Simulation summary

With r²SCAN, we obtain for the SiSn (010) surface in Cm (hydrogen-terminated film, 6.3 Å thick) a calculated minimum direct band gap of 1.467 eV.
Calculations on the (110) surface of rock-salt YN in Fm-3m (10.4 Å film) with PBEsol (remark: doubtful: it includes the strain energy of another functional's geometry) yield a surface energy of 2.26 J/m².
Calculations on cadmium metastannate in C2/m with LAK yield an electron band mass of 0.23 m0.
Calculations on ZnCdSi2Bi4 in I-4 with r²SCAN yield an electronic density of states near the Fermi level (within about 0.4 eV) of 0.072 states/eV per atom and a formation energy referenced to the I-42d phases of CdSiBi<sub>2</sub> and ZnSiBi<sub>2</sub> of 6.656 meV/atom.
With PBEsol, we obtain for Li<sub>2</sub>HfMoO<sub>6</sub> in R3 a unit-cell parameter a of 5.149 Å and a length of lattice vector c of 13.77 Å.
Calculations on W<sub>2</sub>MoS<sub>5</sub>Se in Cm with PET-OMat-S+D3(BJ) (machine-learned potential) (remark: without LO-TO splitting) yield a top zone-centre optical mode of 433 1/cm.
With rev-vdW-DF2, we obtain for the (11-20) surface of TiTaC2 in R-3m (9.3 Å film) a vacuum work function of 4.29 eV.
With PBEsol, we obtain for IrCuAl<sub>4</sub> in I422 a K<sub>0</sub> of 138 GPa.
With LDA, we obtain for the (110) surface of Cu in Fm-3m (3.8 Å film) (remark: doubtful: it includes the strain energy of another functional's geometry) a surface energy of 2.08 J/m². Experimentally, Cu (Fm-3m) has a mean surface energy of 1.65 J/m².
Calculations on ZrPCl in P3m1 (under +0.8% of biaxial strain in the (0001) plane) with PBE+D3(BJ) yield a calculated largest gap near E<sub>F</sub> of 1.791 eV and a calculated gap between the highest occupied and lowest unoccupied levels of 1.791 eV.
Calculations on willemite-II Si3N4 in I-43d with PET-OMat-S+D3(BJ) (machine-learned potential) yield a Vickers hardness (empirical model) of 24.54 GPa, an isotropic aggregate V<sub>P</sub> of 11.72 km/s, a polycrystalline transverse sound velocity of 6.843 km/s and a Debye temperature derived from elastic moduli of 1064 K. Experimentally, Si3N4 (phase not stated) has a Vickers hardness of 1500 kgf/mm², or 14.71 GPa (ceramic), a longitudinal speed of sound of 11 km/s (approximate), a transverse speed of sound of 6.25 km/s (approximate) and a Debye temperature of 1248 K.
Calculations on silver in Fm-3m with PBEsol yield a volume per atom of 16.6 Å³ per atom. When it is measured, the volume is 17.06 Å³/atom (diffraction).
Calculations on IrPtGe<sub>2</sub> in Pmn2<sub>1</sub> with r²SCAN yield a unit-cell parameter a of 3.682 Å, a unit cell dimension b of 5.552 Å, a length of lattice vector c of 6.235 Å, a density ρ of 13.88 g/cm3, a nearest-neighbor distance averaged over all atoms of 2.473 Å and a shortest nearest-neighbor distance of 2.459 Å.
Calculations on P incorporated on the S sublattice (P<sub>S</sub>) (next to 3 Mo) in TiMoS<sub>4</sub> in P-6m2 (1 out of 16) with r²SCAN+D3(BJ) yield a unit-cell parameter a of 3.259 Å, a length of lattice vector c of 11.96 Å, an average of the 3 shortest interatomic distances from the doping site of 2.412 Å and a lattice volume change on a per-atom basis of -0.572 %.
With LDA, we obtain for a neutral vacancy on the Si sublattice (V<sub>Si</sub>) in Y<sub>2</sub>Ti<sub>2</sub>GeSi in P4mm (supercell of 24 atoms) a mean outward NN displacement Δr around the defect of 0.013 Å and a max. displacement of host atoms of 0.026 Å.
Calculations on Si incorporated on the As sublattice (Si<sub>As</sub>) in V<sub>3</sub>As<sub>2</sub>Se<sub>3</sub> in P-62m (1 out of 6) with PBEsol (remark: not the ground state) yield a unit-cell parameter a of 6.995 Å, a length of lattice vector c of 3.185 Å, an average of the 6 shortest interatomic distances from the doping site of 2.680 Å and a lattice volume change on a per-atom basis of -0.879 %.
Calculations on a neutral vacancy on the Hf sublattice (V<sub>Hf</sub>) in HfZr<sub>2</sub>CN<sub>2</sub> in P3m1 (24-atom cell, chemical potentials of the pure elements) with PET-OMat-S (machine-learned potential) yield a defect formation energy of 5.08 eV.
With r²SCAN, we obtain for α-MgPd<sub>3</sub> a unit-cell parameter a of 3.930 Å and a length of lattice vector c of 15.76 Å. As measured, it has a = 3.923, c = 15.653 Å (powder X-ray diffraction).
Calculations on WMo<sub>3</sub>S<sub>8</sub> in Cm with PET-OMat-S+D3(BJ) (machine-learned potential) yield a lowest optical phonon frequency at Γ (imaginary shown as negative) of 142.8 1/cm.
Calculations on the fcc ruthenium (111) surface (11.0 Å thin film) with PET-MAD-S 1.6 (machine-learned potential) yield a surface energy of 2.33 J/m².
Calculations on a 2D form of GeSiO<sub>3</sub> in R-3 (1-layer-thick film) with HSE06@PBE yield an IP of 6.69 eV.
With PET-OMat-S (machine-learned potential), we obtain for a neutral vacancy on the Cu sublattice (v<sub>Cu</sub>) in sulvanite-type copper vanadium selenide (32-atom cell, chemical potentials of the pure elements) a defect formation energy of 0.66 eV.
Calculations on a neutral Li vacancy in LiGaSiO4 in C2/m (28-atom cell, from the pure elements) with r²SCAN yield a defect formation energy of 5.64 eV.
Calculations on Mg<sub>4</sub>Zn<sub>2</sub>O<sub>5</sub>Cl in P3m1 (far configuration) with MACE-MPA-0 (machine-learned potential) (remark: doubtful: the cells may differ in a second way, such as a distortion that only some of them made, so their differences needn't come from the stated change) yield a pair interaction energy (negative = attractive) of 1.867 eV.
Calculations on the CrB-type ZrNi (001) surface (10.0 Å thin film) with r²SCAN yield a vacuum work function of 3.93 eV.
Calculations on Co incorporated on the Mn sublattice (Co<sub>Mn</sub>) in MnPdGe in P-62m (1 out of 9) with PBEsol yield an electronic density of states near the Fermi level (within about 0.4 eV) of 0.497 states/eV per atom, an electron spin polarization in an energy window around E<sub>F</sub> of -46.47 %, a total spin magnetic moment of the cell of 27.26 μB and a largest local magnetic moment (spin contribution) of 3.438 μB.
Calculations on a 2D form of Si<sub>4</sub>H (H → Br in the outermost H layer) with HSE06@PBE yield an electron affinity of 4.24 eV.
Calculations on the rock-salt zirconium nitride (110) surface in Fm-3m (9.8 Å thin film) with PBEsol (remark: doubtful: it includes the strain energy of another functional's geometry) yield a surface energy of 2.82 J/m².
Calculations on a 2D form of SnPtS<sub>2</sub>Se<sub>2</sub> in P2/m (1-layer-thick film) with PBE+D3(BJ) yield an electron affinity of 4.71 eV.
Calculations on neutral Li in an interstitial position (Li<sub>i</sub>) in GeSnO<sub>4</sub> in P2<sub>1</sub>/c (supercell of 36 atoms) with PBE yield a max. displacement of host atoms of 0.148 Å.
With PBEsol, we obtain for the silver indium telluride (11-20) surface in R3m (8.8 Å thin film) a calculated bandgap of 0.18 eV. As measured, bulk AgInTe2 (I-42d) has a band gap of 1.04 eV.
With LDA, we obtain for a 2D form of nickel selenide in P4/nmm (4 ML) a cleavage energy of 0.62 J/m².